BaAl$_{2}$B$_{2}$O$_{7}$ (#63) by SevenNet-l3i5 (machine-learned potential) -> bulk modulus B$_{0}$ 82 GPa
VInF$_{3}$ (#221) by MACE-MPA-0 (machine-learned potential) -> bulk modulus B$_{0}$ 64 GPa
HfPtGe (#186) by PET-MAD-S 1.6 (machine-learned potential) -> bulk modulus B$_{0}$ 153 GPa
Ti5CuNi2 (P4/mmm) by PBEsol -> bulk modulus B$_{0}$ 147 GPa
CrNi$_{7}$ (#123) by PET-OMat-S (machine-learned potential) -> bulk modulus B$_{0}$ 191 GPa
HfMgTi$_{2}$Sb$_{2}$ (#107), lattice parameters set to HfMgTi$_{2}$Bi$_{2}$ values by r2SCAN -> bulk modulus B$_{0}$ 67 GPa
ordered In$_{0.5}$Al$_{0.5}$Te (#160) by PET-OMAD-S (machine-learned potential) -> bulk modulus B$_{0}$ 40 GPa
As2STe2 (R-3m) by rev-vdW-DF2 -> bulk modulus B$_{0}$ 37 GPa
YFeC$_{2}$ (#9) by PET-OMat-S (machine-learned potential) -> bulk modulus B$_{0}$ 159 GPa
Fe$_{3}$PdNi$_{12}$ (#123) by EAM (force field) -> bulk modulus B$_{0}$ 159 GPa
NaAcPb2S4 (Cmme, no. 67) by PET-OMat-S+D3(BJ) (machine-learned potential) -> bulk modulus B$_{0}$ 53 GPa
SrCuGe3 (I4mm), on the lattice of SrPdGe3 by r2SCAN -> bulk modulus B$_{0}$ 60 GPa
ordered MnSe$_{0.5}$Te$_{0.5}$ (#156) by HSE06 (remark: not the ground state) -> bulk modulus B$_{0}$ 45 GPa
LaGe (Cmcm) by PET-MAD-S 1.6 (machine-learned potential) -> bulk modulus B$_{0}$ 57 GPa
SrSiS3 (Pm-3m) by vdW-DF2 -> bulk modulus B$_{0}$ 53 GPa
Cs2PdF3Br (Amm2) by SevenNet-0+D3(BJ) (machine-learned potential) -> bulk modulus B$_{0}$ 18 GPa
V$_{3}$Ag$_{2}$ (#139) by PET-OMat-S (machine-learned potential) -> bulk modulus B$_{0}$ 121 GPa
Sc$_{2}$AlSi$_{2}$ (#71) by MACE-MPA-0 (machine-learned potential) -> bulk modulus B$_{0}$ 99 GPa
Ba$_{2}$AuNiSb$_{2}$ (#187) by r2SCAN -> bulk modulus B$_{0}$ 53 GPa
Ni3Ag (Pm-3m) by PBEsol -> bulk modulus B$_{0}$ 189 GPa
Zr$_{3}$Pd$_{5}$ (#123), lattice parameters set to Ti$_{3}$Pd$_{5}$ values by r2SCAN -> bulk modulus B$_{0}$ 284 GPa
ordered GeS$_{0.2}$Te$_{0.8}$ (#12) by PET-MAD-S 1.6 (machine-learned potential) -> bulk modulus B$_{0}$ 53 GPa
ZnGeO$_{3}$ (#38) by SevenNet-0 (machine-learned potential) -> bulk modulus B$_{0}$ 86 GPa
CuGe$_{2}$P$_{3}$ (#44) by r2SCAN -> bulk modulus B$_{0}$ 90 GPa [experiment: CuGe2P3 (alloy, F-43m): bulk modulus 86.7 GPa]
Nb$_{4}$Ru$_{5}$Pt (#12) by PBEsol -> bulk modulus B$_{0}$ 263 GPa
Ca3MoO6 (C2/m) by PET-OMAD-S (machine-learned potential) -> bulk modulus B$_{0}$ 122 GPa
Cs$_{4}$IrS$_{4}$ (#12) by MACE-MPA-0 (machine-learned potential) (remark: not the ground state) -> bulk modulus B$_{0}$ 19 GPa
Mo$_{6}$C$_{5}$ (#12) by SevenNet-l3i5 (machine-learned potential) -> bulk modulus B$_{0}$ 250 GPa
SrLi$_{2}$Pd (#63) by PET-OMat-S (machine-learned potential) -> bulk modulus B$_{0}$ 26 GPa
Pt$_{2}$Ag$_{3}$ (#166) by EAM (force field) -> bulk modulus B$_{0}$ 159 GPa
Cr$_{3}$W$_{2}$ (#12) by r2SCAN -> bulk modulus B$_{0}$ 286 GPa
ordered Ba$_{0.5}$Sr$_{0.5}$GeSe$_{2}$ (#10) by r2SCAN -> bulk modulus B$_{0}$ 49 GPa